{"compound": "PrHfF7", "space_group": "P21", "method": "r2SCAN", "B0 [GPa]": 49}
{"compound": "RaCu(PO4)F", "space_group": "P212121", "method": "r²SCAN+U", "B0 [GPa]": 83}
{"compound": "Ti4CrTe2", "space_group": "I4/mcm", "method": "r2SCAN", "B0 [GPa]": 88}
{"compound": "Sn2WO5", "space_group": "P21/c", "method": "r²SCAN+rVV10", "B0 [GPa]": 33}
{"compound": "NaO3", "space_group": "Imm2", "method": "r2SCAN", "B0 [GPa]": 30}
{"compound": "Ca3O4Zn", "space_group": "R-3c", "method": "r2SCAN", "B0 [GPa]": 109}
{"compound": "zircon (O4SiZr)", "method": "r2SCAN", "B0 [GPa]": 226, "expt.": "bulk modulus = 229.3 GPa (single crystal, 295 K, Voigt-Reuss-Hill average of measured adiabatic elastic constants)"}
{"compound": "Ba3Sn2", "space_group": "I4/mmm", "method": "r²SCAN+rVV10", "B0 [GPa]": 18}